| formula | symmetry | lab value | functional | lattice parameter a [angstrom] | cell length b [angstrom] | c-axis length [angstrom] | β [°] |
|---|---|---|---|---|---|---|---|
| MnB4 | P21/c | a = 5.476, b = 5.367, c = 5.502 Å (monoclinic, Peierls-distorted, single crystal, 300 K, P21/c setting, single-crystal X-ray diffraction, on the paper's own axes) | RPBE | 5.468 | 5.378 | 5.501 | 114.78 |